DFT results

DFT (r2SCAN) gives SnGe₂O₃ in I4/mmm, no. 139 a calculated bandgap energy of 0.0 eV.

revPBE predicts that GaAl2P3 in P3m1 has a calculated bandgap energy of 1.7 eV.

HSE03 gives ordered HgS₀.₅Se₀.₅ in P-4m2, no. 115 a calculated bandgap energy of 0.0 eV.

GW (G₀W₀@LDA) predicts that rock-salt calcium sulfide in Fm-3m, no. 225 (at 1 GPa) has a calculated bandgap energy of 4.2 eV. As measured, CaS (Fm-3m) at ambient pressure has a band gap of 4.41 eV.

PBE+SOC gives K₂BiAsSnS₆ in P3, no. 143 (+2% biaxial strain in the (0001) plane) a calculated bandgap energy of 1.0 eV.

hybrid DFT (HSE06) gives carbon in Ia-3, no. 206 a calculated bandgap energy of 3.5 eV. Measurements on C (diamond, Fd-3m) find a band gap of 5.33 eV (indirect).

SCAN predicts that Al₃Ga₄PAs₆ in R3m, no. 160 (at 1.5 GPa) has a calculated bandgap energy of 1.2 eV.

DFT (PBEsol) gives Cs2TiCl6 in Fm-3m (at 3 GPa) a calculated bandgap energy of 2.1 eV. Measurements on Cs2TiCl6 (Fm-3m) find an optical gap of 2.54 eV (film, optical absorption onset).

AM05 predicts that LiNaCs₄Sb₂Cl₁₂ in I4/mmm, no. 139 (-3% uniaxial strain along [001]) has a calculated bandgap energy of 1.0 eV.

r2SCAN+rVV10 predicts that WHfS3Te in P3m1 (at 1 GPa) has a calculated bandgap energy of 0.0 eV.

HSE06@PBE predicts that AlInBN₃ in P3m1, no. 156 has a calculated bandgap energy of 2.0 eV.

optB88-vdW predicts that HfTi4CN4 in Imm2 has a calculated bandgap energy of 0.0 eV.

HSE06@PBE predicts that Ge4SSe2Te in Pm has a calculated bandgap energy of 0.9 eV.

DFT (PBEsol) predicts that magnesium sulfide in P6₃mc, no. 186 (at 12 GPa) has a calculated bandgap energy of 3.8 eV.

PBE+D3(BJ) predicts that InGa3SeS3 in P3m1 (-2% uniaxial strain along [0001]) has a calculated bandgap energy of 0.9 eV.

hybrid DFT (HSE06) gives SnTiPbSrO₆ in P4mm, no. 99 a calculated bandgap energy of 3.2 eV.

HSEsol predicts that Nb₂LiO₅ in Pmmn, no. 59 has a calculated bandgap energy of 0.0 eV.

DFT (PBEsol) gives TiLa₂CaO₆ in R-3, no. 148 a calculated bandgap energy of 3.2 eV.

DFT (PBEsol) gives AlB2-type vanadium diboride in P6/mmm, no. 191 (+1.6% uniaxial strain along [1-100], other dimensions held) a calculated bandgap energy of 0.0 eV. Measurements on unstrained VB2 (P6/mmm) find a band gap of 0 eV (a metal, no gap).

r2SCAN+D4 gives BiSbTe₃ in R3m, no. 160 a calculated bandgap energy of 0.5 eV.

DFT (PBE) gives FeAl₃ in Pm-3m, no. 221 (remark: doubtful) a calculated bandgap energy of 0.0 eV.

MS2 gives monoclinic Cr₃Se₄ a calculated bandgap energy of 0.0 eV.

hybrid DFT (HSE06) predicts that 2H-tungsten diselenide (remark: doubtful: the step to a band edge, which was taken from another method's bands, may not hold here) has a calculated bandgap energy of 1.3 eV. Experimentally, it has a band gap of 1.2 eV (n-type).

B3LYP predicts that ordered Sc₀.₆₂₅In₀.₃₇₅N in Pmm2, no. 25 has a calculated bandgap energy of 2.4 eV.